Simulation summary

Q: What does PBEsol give for ordered Ge0.375Si0.625C (space group P3m1, trigonal) (remark: doubtful)?
A: The phonon thermal conductivity along the c-axis at 300 K is 95.20 W/m-K.

Task: estimate the HSE06 result for tetragonal rutile SnO2 (+2% (100) biaxial strain, out-of-plane dimension fixed).
Answer: theoretical bandgap energy 2.30 eV
When unstrained SnO2 (P42/mnm) is measured, the band gap is 3.6 eV (300 K, optical).

Task: estimate the r2SCAN result for CsClF6 (space group R-3m, rhombohedral) (under uniaxial strain of -2% in the [11-20] direction).
Answer: lowest optical phonon frequency at Γ (imaginary shown as negative) 42.89 cm-1, average electronic part of the relative permittivity 2.329 and directionally averaged long-wavelength refractive index 1.526

Task: estimate the r2SCAN result for Cu2C (space group Fm-3m, cubic).
Answer: lowest optical phonon frequency at Γ (imaginary shown as negative) 207.9 cm-1

Q: What does B1WC give for NaTe (space group C2/m, monoclinic)?
A: The theoretical bandgap energy is 1.28 eV.

Q: What does HLE17 give for CaSrBa2S4 (space group P2/m, monoclinic) (under uniaxial strain of +2.25% in the [100] direction)?
A: The theoretical direct gap E_g,dir is 3.134 eV.

Task: estimate the r2SCAN result for Pd3Nb2 (space group Immm, orthorhombic) (under uniaxial strain of -3% in the [010] direction).
Answer: lattice parameter along the a axis 2.820 Å, lattice parameter b 3.877 Å, c 14.43 Å, mass per unit volume 10.64 g/cm³, nearest-neighbor distance averaged over all atoms 2.764 Å and shortest bond length from Nb to its first coordination sphere 2.750 Å

Q: What does PBEsol give for MoLa6Se12 (space group R-3, rhombohedral)?
A: The formation energy per atom is -1.53 eV/atom.

Q: What does r2SCAN give for ZrHf2Sc9 (space group Immm, orthorhombic)?
A: The theoretical bandgap energy is 0.00 eV.

Task: estimate the evGW@r2SCAN result for CuAsN2 (space group I-42d, tetragonal) (cell parameters taken from CuPN2).
Answer: theoretical bandgap energy 2.14 eV

Q: What does MACE-MPA-0+D3(BJ) (machine-learned potential) give for ReRb2CsO4 (space group I-4, tetragonal)?
A: The formation energy per atom is -1.79 eV/atom.

Task: estimate the LDA result for Zn2CdS3 (space group P3m1, trigonal) ((11-20) biaxial strain, ε = +2.4%).
Answer: directionally averaged hole effective mass (harmonic mean) 0.402 m_0, elastic strain energy 9.685 meV per atom and average in-plane stress (σ_xx + σ_yy)/2 (tensile > 0) 3.202 GPa